Computed values

[DFT (r2SCAN)] SnSiGeO6 (No. 1): average distance between Sn and its 4 nearest neighbours = 1.941 Å
[DFT (LDA)] Bi3SbS2Te4 (No. 8), (010) surface plane, film thickness 8.4 Å: surface energy per unit area = 0.50 J/m^2
[DFT-PBE] carbon (C) (No. 227): compression modulus = 437 GPa [measured: bulk modulus 443 GPa (diamond)]
[MACE-MPA-0 (machine-learned potential)] HfZr2NbN4 (No. 187): VRH shear modulus G = 160.4 GPa, aggregate Young's modulus Y (VRH) = 405.6 GPa, single-crystal elastic constant C11 = 514.9 GPa, single-crystal elastic constant C12 = 162.0 GPa, single-crystal elastic constant C13 = 173.6 GPa, single-crystal elastic constant C33 = 534.7 GPa
[DFT-PBEsol] GaAlInP3 (P3m1), (11-20) surface, 9.9 Å film: computed VBM–CBM gap = 0.97 eV
[PET-OMat-S (machine-learned potential)] In4TeSeS2 (No. 156), As-on-Te substitution, 1 in every 4 substituted (remark: doubtful: it includes the strain energy of another functional's geometry): substitution energy = 1.00 eV
[Vashishta (force field)] SiO2 (P21): V/N = 14.4 A^3/atom [measured: SiO2 (P3221): volume 12.56 Å³/atom (298 K, diffraction)]
[DFT-PBEsol] zinc-blende MgSe (F-43m), Al substituting for Mg, 12.5% Al (remark: doubtful): total magnetic moment per cell = 0.090 μ_B, max. atomic spin moment m_s = 0.014 μ_B
[HSEsol] CrBr2Cl, sheet: computed VBM–CBM gap = 3.40 eV
[DFT-PBEsol] InGaPSb (No. 160): lattice constant a = 4.213 Å, cell parameter along the c axis = 21.12 Å, density = 5.174 g/cm3, average nearest-neighbor distance ⟨d_NN⟩ = 2.552 Å, shortest interatomic contact = 2.512 Å
[DFT-PBEsol] Sc3InN4 (No. 166), O-on-N substitution (next to 3 In and 3 Sc), 1 in every 16 substituted: substitution energy = -2.87 eV
[BLYP] Si4GeC3 (P-43m) (remark: doubtful): DOS near E_F (about ±0.4 eV) = 0.097 states/eV per atom
[DFT-PBEsol] In2Ga2AlP5 (No. 160): conduction-band effective mass = 0.11 m₀
[DFT-PBEsol] ilmenite-type NaNbO3 (R-3), neutral Na vacancy, 40-atom cell: total magnetic moment per cell = 0.999 μ_B, max. atomic spin moment m_s = 0.088 μ_B
[DFT-PBEsol] CaSrO4 (No. 97): lattice constant a = 4.851 Å, cell parameter along the c axis = 6.307 Å, density = 4.290 g/cm3, average nearest-neighbor distance ⟨d_NN⟩ = 1.832 Å, shortest interatomic contact = 1.486 Å
[DFT-PBE] Zr3CN2 (Immm), (010) surface, 6.9 Å film: DOS near E_F (about ±0.2 eV) = 0.304 states/eV per atom
[DFT (r2SCAN)] SiGe7 (P-43m), C substituting for Ge (next to 4 Ge), 1 in 56 (remark: doubtful: it includes the strain energy of another functional's geometry): substitution energy = 2.24 eV
[DFT (LDA)] ZrSSe (P3m1), sheet, 1 layer (remark: doubtful): electron affinity χ = 5.48 eV
[DFT-PBE] cobalt monoboride (CoB) (No. 62), (001) surface plane, film thickness 7.8 Å: work function Φ = 5.08 eV
[HSE06@PBE] Ga2Al2P3As (No. 8), (010) surface plane, film thickness 5.9 Å: electron affinity χ = 4.76 eV
[DFT-PBE] tetragonal tungsten disilicide (No. 139), (101) surface plane, film thickness 12.0 Å: average nearest-neighbor distance ⟨d_NN⟩ = 2.576 Å, slab thickness between the outermost nuclei = 10.76 Å, shortest interatomic contact = 2.547 Å
[PET-OMat-S (machine-learned potential)] BiSb3 (No. 225): compression modulus = 56 GPa
[DFT-PBE] RuIr (P-3m1), (10-10) surface, 9.4 Å film: DOS near E_F (about ±0.2 eV) = 1.329 states/eV per atom
[vdW-DF-cx] Cu3Sn (No. 194), (0001) surface plane, film thickness 4.2 Å (remark: doubtful: it includes the strain energy of another functional's geometry): surface energy per unit area = 1.26 J/m^2
[PET-OMAD-S (machine-learned potential)] Li2AgCd (No. 216): compression modulus = 48 GPa
[revPBE] W2Te3S, isolated sheet (remark: doubtful): electron affinity χ = 3.14 eV
[DFT (r2SCAN)] CuAlSSe (No. 160), Pt-on-Cu substitution, x_Pt = 25%: computed E_LUMO − E_HOMO = 0.000 eV
[DFT-PBE] W4Mo (Fmmm): V/N = 16.1 A^3/atom
[DFT (r2SCAN)] HfZr2TiN4 (No. 123): formation energy = -1.95 eV per atom
[DFT-PBE] calcium metavanadate (CaV2O6) (No. 12): shortest interatomic contact = 1.636 Å
[PBE+D3(BJ)] 2H-TaS2 (P63/mmc), sheet, 2 layers: cleavage energy E_cl = 0.59 J/m^2
[HSE06@PBE] Rb2BrI (P4/mmm), (110) surface, 17.7 Å film: computed minimum direct energy gap = 5.014 eV